{"compound": "LaWO4", "space_group": "Cmmm", "method": "DFT-PBEsol", "formation energy from the elements [eV atom⁻¹]": -2.5}
{"compound": "HfNi4", "space_group": "I4/m", "method": "DFT (LDA)", "D(E) averaged from about 0.2 eV below to about 0.2 eV above EF [states/eV per atom]": 1.089}
{"compound": "Ta3NbRh4In2", "space_group": "Amm2, orthorhombic", "system": "(010)-plane biaxial strain: +0.8%", "method": "DFT (r2SCAN)", "D(E) averaged from about 0.2 eV below to about 0.2 eV above EF [states/eV per atom]": 0.690, "strain energy per atom [meV per atom]": 1.693, "mean biaxial stress (tension positive) [GPa]": 2.053}
{"compound": "NbMnRu2", "space_group": "P4/mmm, tetragonal", "method": "MACE-MPA-0 (machine-learned potential)", "elastic constant C44 [GPa]": 119.7, "Poisson's ratio from the Hill-averaged bulk and shear moduli": 0.333, "polycrystalline longitudinal sound velocity [km s⁻¹]": 6.074, "vt (polycrystal) [km s⁻¹]": 3.040, "ΘD (elastic) [K]": 412.9}
{"compound": "AgBGeO4", "space_group": "I-4, tetragonal", "method": "DFT (r2SCAN)", "cell volume per atom [Å^3/atom]": 12}
{"compound": "W3MoS3Se5", "space_group": "P3m1, trigonal", "system": "+2% biaxial strain in (0001), no Poisson relaxation", "method": "r2SCAN+D3(BJ)", "theoretical minimum direct energy gap [eV]": 0.715}
{"compound": "Ta5Mo3", "space_group": "Im-3m, cubic", "method": "r2SCAN+rVV10", "D(E) averaged from about 0.2 eV below to about 0.2 eV above EF [states/eV per atom]": 0.960}
{"compound": "MoInOCl4", "space_group": "C2, monoclinic", "method": "hybrid DFT (HSE06)", "remark": "doubtful: it includes the strain energy of another functional's geometry", "formation energy from the elements [eV atom⁻¹]": -1.2}
{"compound": "Ag2GeS3", "space_group": "Cmc21", "method": "DFT (r2SCAN)", "remark": "without LO-TO splitting", "highest phonon wavenumber at q = 0 (without LO–TO splitting) [1/cm]": 415}
{"compound": "In3SbS2", "space_group": "Immm", "system": "at 0.5 GPa", "method": "hybrid DFT (HSE06)", "lowest ω_opt(Γ) (< 0 if imaginary) [1/cm]": -69.41}
{"compound": "Cs2HfF6", "space_group": "P-3m1, trigonal", "method": "DFT (r2SCAN)", "static dielectric constant": 7}
{"compound": "Sc3Pd2Ni", "space_group": "P4/mmm, tetragonal", "system": "uniaxially strained by -2% along [110]", "method": "DFT-PBEsol", "D(E) averaged from about 0.2 eV below to about 0.2 eV above EF [states/eV per atom]": 0.632, "axial stress under uniaxial loading (tensile positive) [GPa]": -2.411}
{"compound": "CdIn2S4", "space_group": "I-42m, tetragonal", "system": "[001]–[100] shear strain: +1.5%", "method": "DFT-PBEsol", "strain energy per atom [meV per atom]": 0.367, "shear stress τ [GPa]": 0.314}
{"compound": "Au3Ag", "space_group": "Fmmm", "method": "PET-OMat-S (machine-learned potential)", "cell volume per atom [Å^3/atom]": 18}
{"compound": "Ga5PBi2Sb2", "space_group": "R3m, rhombohedral", "method": "DFT (LDA)", "D(E) averaged from about 0.2 eV below to about 0.2 eV above EF [states/eV per atom]": 0.074}
{"compound": "LaPtGe3", "space_group": "I4mm", "system": "+3% uniaxial strain along [001]", "method": "MGGAC", "D(E) averaged from about 0.2 eV below to about 0.2 eV above EF [states/eV per atom]": 0.237}
{"compound": "GaB3Sb2As2", "space_group": "Cm", "system": "+2% uniaxial strain along [010]", "method": "DFT (r2SCAN)", "cell volume per atom [Å^3/atom]": 18}
{"compound": "RbAlIn2I6", "space_group": "R3", "method": "WC", "remark": "doubtful: it includes the strain energy of another functional's geometry", "formation energy from the elements [eV atom⁻¹]": -0.8}
{"compound": "monoclinic BaBiO3", "space_group": "C2/m, monoclinic", "method": "DFT (r2SCAN)", "a-axis lattice constant [Å]": 10.64, "unit cell dimension b [Å]": 6.150, "lattice parameter c [Å]": 6.207, "crystal density [g/cc]": 7.903, "mean distance to the closest neighbouring atom [Å]": 2.259, "angle between the a and c axes of the conventional cell [deg]": 125.3, "measured": "a = 6.182, b = 6.136, c = 8.663 Å (monoclinic distorted perovskite, ceramic, 300 K, X-ray powder diffraction, on the paper's own axes); BaBiO3 (orthorhombic): density 7.88 g/cm³"}
{"compound": "TiTaNbIr", "space_group": "F-43m, cubic", "system": "(001)-plane biaxial strain: -0.5%", "method": "r2SCAN+SOC", "cell volume per atom [Å^3/atom]": 16}
{"compound": "Ca2Zn2SiAl", "space_group": "P-6m2, hexagonal", "method": "PET-OMAD-S (machine-learned potential)", "cell volume per atom [Å^3/atom]": 21}
{"compound": "Ta3Ti3Ge2Si", "space_group": "P-62m, hexagonal", "method": "PET-OMat-S (machine-learned potential)", "elastic constant C44 [GPa]": 106.3, "Poisson's ratio from the Hill-averaged bulk and shear moduli": 0.276, "polycrystalline longitudinal sound velocity [km s⁻¹]": 5.417, "vt (polycrystal) [km s⁻¹]": 3.015, "ΘD (elastic) [K]": 394.8}
{"compound": "Nb5Mo3C4", "space_group": "Cm", "method": "hybrid DFT (HSE06)", "theoretical band gap [eV]": 0.0}
{"compound": "TeO2", "space_group": "Pmc2_1, orthorhombic", "method": "rVV10", "cell volume per atom [Å^3/atom]": 16, "measured": "TeO2 (P41212): volume 14.70 Å³/atom (diffraction)"}
{"compound": "FePd5", "space_group": "P-62m, hexagonal", "method": "DFT-PBEsol", "bulk modulus [GPa]": 201}
{"compound": "Al2CS", "space_group": "P-4m2, tetragonal", "method": "PET-OMAD-S+D3(BJ) (machine-learned potential)", "cell volume per atom [Å^3/atom]": 15}
{"compound": "ZnAs2", "space_group": "P-3m1, trigonal", "system": "at the lattice parameters of HgAs2", "method": "LDA+SOC", "D(E) averaged from about 0.2 eV below to about 0.2 eV above EF [states/eV per atom]": 0.317, "average electron speed at the Fermi level [10⁵ m/s]": 8.293}
{"compound": "WRu3Co2", "space_group": "P-6m2, hexagonal", "method": "AM05", "net magnetic moment μ [μ_B/atom]": 0.4}
{"compound": "AlGa", "space_group": "Cm, monoclinic", "method": "DFT (r2SCAN)", "cell volume per atom [Å^3/atom]": 22}
{"compound": "Ag2CuTaTe4", "space_group": "P-42m, tetragonal", "method": "DFT-PBEsol", "cell volume per atom [Å^3/atom]": 29}
{"compound": "scheelite CaWO4", "method": "LC-ωPBE+SOC", "theoretical minimum direct energy gap [eV]": 11.35}
{"compound": "In2GaAl3Sb6", "space_group": "P-4m2", "method": "DFT-PBEsol", "vt (polycrystal) [km s⁻¹]": 2.287, "ΘD (elastic) [K]": 242.0}